Calculated properties

Compound	Symmetry	System	experiment	Functional	Remark	Volume [Å³/atom]
orthorhombic Na₃PSe₄	Pmn2₁	-	-	r²SCAN	-	29.8
trigonal Ag₂ClI	P3m1	uniaxially strained by +1.5% along [112̄0]	-	GFN1-xTB (tight binding)	-	32.0
monoclinic HfTi₃Se₈	C2/m	-	-	r²SCAN	-	22.7
tetragonal Pt₂Zr₂O	P4/mmm	-	-	LDA	-	15.3
triclinic CrOBrCl₃	P1	-	-	rev-vdW-DF2	-	21.2
rhombohedral GdTlS₂	R3̄m	-	-	r²SCAN	-	26.8
rhombohedral MgZn₆S₆Se	R3m	-	-	GGA-PBEsol	-	20.1
cubic Sr₆AlInO₂	Fm3̄m	(001) in-plane biaxial strain of +0.75%	-	r²SCAN	-	28.1
monoclinic SnGe₂Si₃N₈	Cc	-	-	GGA-PBEsol	-	12.1
monoclinic HfZrSi₄C₆	Cm	-	-	SG4	-	11.9
Ti5Pt	C2/m	-	-	PET-OMat-S (machine-learned potential)	-	16.6
orthorhombic LaCrC₂	Amm2	at a pressure of 4 GPa	-	OFR2	-	14.0
cubic TaIrCo₄	F4̄3m	-	-	mBEEF	doubtful	12.0
tetragonal Ca₆Mg₂CN	P4/mmm	-	-	optPBE-vdW	-	26.3
orthorhombic FeCoSi	Pnma	-	-	MACE-MPA-0 (machine-learned potential)	-	11.0
Mo	Im-3m	+2.4% uniaxial strain along [001]	unstrained Mo (Im-3m): volume 15.59 Å³/atom (diffraction)	r2SCAN+rVV10	-	15.8